Computed values

We ran AM05 on tetragonal ScPt6Bi (P4/mmm, tetragonal) (remark: doubtful: it includes the strain energy of another functional's geometry) and found that its enthalpy of formation is -0.50 eV/atom.
When rhombohedral Na2BrI (R-3m, rhombohedral) (P2/m-ordered, unlike-pair fraction 50%) is calculated with MGGAC, the calculated bandgap is 5.03 eV.
We ran DFT-LDA on tetragonal Hf2ZrTiO8 (P-42m, tetragonal) (remark: doubtful) and found that its average electron effective mass is 1.84 m₀.
We ran r2SCAN+D3(BJ) on trigonal NbSn4S6Se4 (P3m1, trigonal) (shear strain of +2.4% between the [11-20] and [1-100] directions) and found that its calculated bandgap is 0.00 eV.
When orthorhombic LiCu2TaSeS3 (Imm2, orthorhombic) is calculated with r²SCAN, the ΔE relative to the Cm configuration is 1.907 meV/atom.
When rhombohedral MgBeMn2Te4 (R3m, rhombohedral) is calculated with r²SCAN (remark: not the ground state), the C33 is 82.52 GPa, the C44 is 12.29 GPa, the highest spin magnetic moment among all atomic sites is 4.586 μ_B, the ν_VRH is 0.344, the longitudinal wave velocity of the polycrystalline aggregate is 3.750 km/s and the transverse acoustic velocity v_T in polycrystalline form is 1.828 km/s.
We ran SevenNet-0 (machine-learned potential) on cubic Ta3Ni (Pm-3n, cubic) and found that its atomic volume is 16.5 Å³/atom.
When monoclinic MgCdCl2 (C2/m, monoclinic) is calculated with vdW-DF-C09, the atomic volume is 23.3 Å³/atom.
We ran PET-OMat-S (machine-learned potential) on ZrMnZn3Hg (R3m) (+2.4% uniaxial strain along [0001]) and found that its atomic volume is 17.4 Å³/atom.
When orthorhombic TaGe (Immm, orthorhombic) is calculated with r²SCAN, the density ρ is 12.11 g/cm³, the mean distance to the closest neighbouring atom is 2.562 Å, the lattice constant a is 3.424 Å, the lattice parameter b is 5.157 Å, the c is 7.876 Å and the shortest Ta nearest-neighbor distance is 2.671 Å.
When C4H4N6Te5 (P21/c) is calculated with HSE06+D3, the average distance from the Te site to its first coordination shell is 2.459 Å.
When C6Br6 (P21/c) (on the lattice of C6I6) is calculated with rVV10 (remark: doubtful), the hole conductivity effective mass (directional harmonic mean) is 2.146 m₀.
When monoclinic Cu2CdSiSe3Te (Cm, monoclinic) is calculated with HSE, the enthalpy of formation is -0.47 eV/atom.
We ran HSE06+D3(BJ) on C6HI2N3O6 (C2) (remark: doubtful: it includes the strain energy of another functional's geometry) and found that its enthalpy of formation is 0.04 eV/atom.
When tetragonal CrFe2Cu (I4/mmm, tetragonal) is calculated with r²SCAN (remark: doubtful), the lowest optical phonon frequency at Γ (imaginary shown as negative) is 171.4 1/cm.
We ran BEEF-vdW on rhombohedral Au2AgSn (R3m, rhombohedral) and found that its atomic volume is 23.0 Å³/atom.
We ran vdW-DF3-opt2 on orthorhombic Ag2CuPS4 (Ama2, orthorhombic) (remark: doubtful: it includes the strain energy of another functional's geometry) and found that its ΔE relative to the I-4 configuration is 12.04 meV/atom.
We ran B1WC on rhombohedral SiAs (R3m, rhombohedral) and found that its calculated E_g (direct) is 2.339 eV. As measured, SiAs (C2/m) has a band gap of 1.45 eV (powder, diffuse reflectance).
We ran r2SCAN+SOC on Rh5Pt (P-62m) (on the lattice of Pd5Pt) and found that its near-Fermi-level density of states (DOS, window half-width ≈ 0.2 eV) is 1.897 states/eV per atom.
When tetragonal RuBi4Cl2 (I4/m, tetragonal) is calculated with HSE06+D3, the atomic volume is 30.5 Å³/atom.
When Y2Cu4Sb5 (I4/mmm) is calculated with r²SCAN, the atomic volume is 21.6 Å³/atom.
When rhombohedral TiPt (R-3m, rhombohedral) is calculated with LAK (remark: doubtful: it includes the strain energy of another functional's geometry), the enthalpy of formation is -0.58 eV/atom.
We ran GGA-PBEsol on monoclinic Fe2CoMn3 (P2/m, monoclinic) (-1.5% equibiaxial strain in (010), other strain components zero) and found that its net magnetization is 0.00 μB/atom.
We ran HSE06+D3 on monoclinic C8H6Se2 (P21/c, monoclinic) and found that its calculated bandgap is 3.25 eV.